DFT results

3R-CaSi2 (space group R-3m) by rev-vdW-DF2 → average volume per atom 22.2 Å^3/atom [observed: CaSi2 (P-3m1): volume 22.25 Å³/atom (diffraction)]
B6MgTa2 (space group R-3m) by r2SCAN → ρ_ph(300 K) along the best-conducting direction (r2SCAN) 9.52 micro-ohm cm, maximum-to-minimum directional resistivity ratio from the r²SCAN functional 1.19, phonon-limited resistivity at 77 K from the Ziman formula (r2SCAN) 0.93 micro-ohm cm, phonon-limited temperature coefficient of resistivity α (r2SCAN, 300 K) 0.482 % per K, r2SCAN Drude scattering time τ at 300 K 37.3 fs, r2SCAN plasma frequency 3.51 eV